First-principles data

Pt12Ga3Si in P4/mmm / DFT-r2SCAN / average volume per atom: 14.8 Å^3/atom
Mg5Ag in R32 / DFT-r2SCAN / ħω_p: 6.09 eV / rms Fermi velocity ⟨v_F²⟩^(1/2): 10.6 ×10⁵ m/s / ρ·λ: 15.2 ×10⁻¹⁶ Ω m² / lowest free-carrier plasma energy: 5.78 eV / ωp,max: 6.66 eV / ρλ product along the best axis: 13.2 ×10⁻¹⁶ Ω m²
LaRuSi3 in I4mm / DFT-r2SCAN / average QTAIM atomic volume of La: 20.3 Å3 / average QTAIM atomic volume of Ru: 20.9 Å3 / average QTAIM atomic volume of Si: 16.5 Å3
CsMg2Zn2P3 in P-4m2 / DFT-r2SCAN / n(Cs 5p) per atom summed over filled states: 6.0 / Cs 5p-band center vs. VBM (occupied states): -8.57 eV / n(Zn 3d) per atom summed over filled states: 10 / Zn 3d-band center vs. VBM (occupied states): -6.89 eV / n(P 3p) per atom summed over filled states: 4.8 / P 3p-band center vs. VBM (occupied states): -2.01 eV
Li2PbO2 in P-1 / DFT-r2SCAN / distance to the convex hull: 46 meV atom⁻¹ / cohesion energy: 3.97 eV per atom / density: 6.19 g/cc / ΔHf (incl. SOC): -1.603 eV per atom
ScNi2Ge in P63/mmc / DFT-r2SCAN / n(Ge 4p) per atom summed over filled states: 3.3 / centre of gravity of the occupied Ge 4p states with respect to the Fermi energy: -3.68 eV
Cs3NpSe4 in Cmmm / DFT-HSE06 / computed Eg^dir: 0.97 eV
FrMnAlF6 in Imma / r²SCAN+U / n(Mn 3d) per atom summed over filled states: 5.1 / Mn 3d-band center vs. VBM (occupied states): -1.66 eV / n(Al 3p) per atom summed over filled states: 0.5 / Al 3p-band center vs. VBM (occupied states): -6.27 eV / n(F 2p) per atom summed over filled states: 5.7 / F 2p-band center vs. VBM (occupied states): -4.61 eV
Rb3AlSe3 in C2/m / r²SCAN+rVV10 / enthalpy of formation: -1.39 eV per atom
Nb4GaC3 in P63/mmc / DFT-r2SCAN / ħω_p: 3.52 eV / rms Fermi velocity ⟨v_F²⟩^(1/2): 4.61 ×10⁵ m/s / ρ·λ: 19.2 ×10⁻¹⁶ Ω m² / lowest free-carrier plasma energy: 2.87 eV / ωp,max: 3.80 eV / ρλ product along the best axis: 16.7 ×10⁻¹⁶ Ω m²
ZnIn2Se4 in P3m1 / DFT-HSE06 / computed Eg^dir: 0.70 eV / computed energy gap including spin-orbit interaction: 0.58 eV / computed direct band gap with SOC: 0.58 eV; vs experimental value: ZnIn2Se4 (I-4): band gap 1.82 eV; ZnIn2Se4 (phase not stated): smallest direct gap 2.0 eV
Sr3Ag7Ga2 in R-3m / DFT-r2SCAN / enthalpy of formation: -0.22 eV per atom
C14H21N3OS in P-1 / r²SCAN+rVV10 / Vzz(O): -15.0 ×10²¹ V/m² / η of the EFG at O: 0.21 / O quadrupolar coupling constant CQ (absolute value): 9.29 MHz / highest O NQR frequency: 2.76 MHz / Vzz(S): 21.8 ×10²¹ V/m² / η of the EFG at S: 0.44
vacancy-ordered double perovskite Rb2HfCl6 in Fm-3m / r²SCAN+rVV10 / Vzz(Rb): 0.00 ×10²¹ V/m² / Vzz(Hf): 0.00 ×10²¹ V/m² / Vzz(Cl): 4.57 ×10²¹ V/m² / η of the EFG at Cl: 0.00 / Cl quadrupolar coupling constant CQ (absolute value): 9.02 MHz / highest Cl NQR frequency: 4.51 MHz
Zr5P2Se4 in R-3m / r²SCAN+rVV10 / g(EF): 0.27 per eV per atom
ordered Ge0.3125Si0.6875 in P1 / DFT-r2SCAN / energy separation between the two highest valence bands: 0.00 eV
BaCa8Mg4 in I4/mmm / DFT-r2SCAN / rigidity modulus: 8.5 GPa / E-modulus: 22.4 GPa / negative ratio of transverse to axial strain: 0.32 / density: 1.86 g/cc / inverse volume compressibility: 20.2 GPa / A^U: 1.4
TlSe-type In0.5Ga0.5Se in I4/mcm / r²SCAN+rVV10 / rigidity modulus: 25.5 GPa / E-modulus: 62.3 GPa / negative ratio of transverse to axial strain: 0.22 / density: 5.67 g/cc / inverse volume compressibility: 37.1 GPa / A^U: 0.27
MgCrSiO5 in C2/c / r²SCAN+U / electron DOS mass mde: 2.2 m0 / Nc at 300 K: 8e+19 cm^-3 / energy of the next same-spin conduction band above the lowest conduction band: 1.41 eV / hole effective mass mp*: 2.0 m0 / hole density-of-states effective mass: 6.8 m0 / Nv at 300 K: 4.4e+20 cm^-3
In2CrF5 in C2/m / DFT-HSE06 / computed Eg^dir: 2.62 eV
Sc6In2CN in Fm-3m / DFT-r2SCAN (remark: metallic, and in good metals electrons carry most of the heat) / Pugh's ratio B/G: 1.21 / longitudinal speed of sound: 6.89 km s⁻¹ / transverse sound velocity: 4.32 km s⁻¹ / vm: 4.76 km s⁻¹ / TD: 538 K / glass limit of κ_lat: 1.2 W/m·K
Sc2Ni3Cu in P63/mmc / DFT-r2SCAN / optical absorption per unit volume of a small spherical particle in water between 400 and 700 nm: 16 μm²/μm³ / optical absorption per unit volume of a small spherical particle in water between 700 and 1350 nm: 3.8 μm²/μm³
Sr3NiGa10 in Pmmm / DFT-r2SCAN / real part of the dielectric function at 633 nm: 1.8 / imaginary relative permittivity (2nk) at 633 nm: 20
KAgB2Br8 in R-3 / r²SCAN+rVV10 / enthalpy of formation: -0.77 eV per atom